compound  space group  functional  bulk modulus B [GPa]  observed
bracewellite (HCrO₂)  -  SevenNet-0 (machine-learned potential)  147  HCrO2 (Pmn21): bulk modulus = 191 GPa (300 K, synchrotron X-ray diffraction to 6.2 GPa)
NaCl-type zirconium monosulfide  -  PBEsol  150  -
Sn₃ScAs₄  Pm3̄m  MACE-MPA-0 (machine-learned potential)  73  -
AgNaBr₂  P3m1  PET-MAD-S 1.6 (machine-learned potential)  31  -
AuInSb₂  P4̄m2  PBE  44  -
Zr3W3Al2C4  P3m1  PET-OMat-S (machine-learned potential)  183  -
InTa₄Te₄Se₄  F4̄3m  MACE-MPA-0 (machine-learned potential)  53  -
Zr₂LaNaO₆  P4/mmm  MACE-MPA-0+D3(BJ) (machine-learned potential)  172  -